hexagonal boron monoarsenide (space group P63/mmc, no. 194), (0001) biaxial strain, ε = -0.5% by r²SCAN+rVV10 -> volume 18.3 Å³ per atom [measured: unstrained BAs (F-43m): volume 13.63 Å³/atom (diffraction)]
m-zirconium(IV) oxide, (010) biaxial strain, ε = -1% by rigid-ion Morse (force field) -> volume 11.6 Å³ per atom [measured: unstrained ZrO2 (P21/c): volume 11.73 Å³/atom (298 K, diffraction)]
NiS (space group P42/mmc) by GGA-PBE (remark: without LO-TO splitting) -> highest zone-center phonon frequency 399 cm⁻¹ [measured: NiS (R3m): highest zone-centre phonon 370 cm⁻¹ (Raman)]
rhombohedral ordered ZnS0.6Se0.4 (space group R3m, no. 160), -2.4% axial strain in the [1-100] direction by PET-OMat-S (machine-learned potential) -> volume 21.3 Å³ per atom
WC-type niobium(III) nitride by GGA-PBE (remark: without LO-TO splitting) -> highest zone-center phonon frequency 520 cm⁻¹
cubic SnLi2Mn (space group Fm-3m, no. 225) by PET-OMat-S (machine-learned potential) -> lowest optical phonon at the zone centre (negative if imaginary) 102.4 cm⁻¹
trigonal ordered CdS0.75Se0.25 (space group P3m1, no. 156) by r²SCAN+SOC -> volume 26.2 Å³ per atom
orthorhombic GeS (space group Pnma), +2% uniaxial strain along [010] by rev-vdW-DF2 -> computed band gap 1.10 eV [measured: unstrained GeS (orthorhombic, Pnma): band gap 1.65 eV (direct)]
tetragonal Ru3NbTi2 (space group P4/mmm, no. 123) by revPBE -> density of states within about 0.2 eV of the Fermi level 0.542 states/eV per atom
trigonal SnCSi2O8 (space group P3m1, no. 156) by revPBE+D3(BJ) -> computed smallest direct gap 2.809 eV
Ca2CuO2Br2, sheet by r2SCAN meta-GGA (remark: without LO-TO splitting) -> highest zone-center phonon frequency 622 cm⁻¹
trigonal SnSi2CGe2 (space group P3m1, no. 156) by GGA-PBEsol -> lattice constant a 3.665 Å, lattice constant c 19.58 Å, density 4.842 g/cm³, mean distance to the nearest neighbour 2.254 Å, shortest distance from C to its first shell of neighbours 1.880 Å, longest distance from C to its first shell of neighbours 2.203 Å
tetragonal Y2CsCAs (space group P4mm, no. 99), (001) biaxial strain, ε = -0.5% by GGA-PBE -> energy relative to the unstrained cell 0.679 meV/atom, mean in-plane stress, positive in tension -0.480 GPa
monoclinic zirconium trisulphide (space group P21/m, no. 11) by r²SCAN+D3(BJ) (remark: doubtful) -> lattice constant c 8.982 Å [measured: a = 5.134, b = 3.636, c = 9.003 Å (powder XRD, on the paper's own axes)]
trigonal WIn8SSe6 (space group P3m1, no. 156) by rVV10 -> formation energy -0.20 eV per atom
ordered MoS0.5Se1.5, 2D slab, +1.6% equibiaxial in-plane strain by r2SCAN meta-GGA -> hole mass (harmonic mean over directions) 2.471 m_e, energy relative to the unstrained cell 6.960 meV/atom, mean in-plane stress, positive in tension 2.296 N/m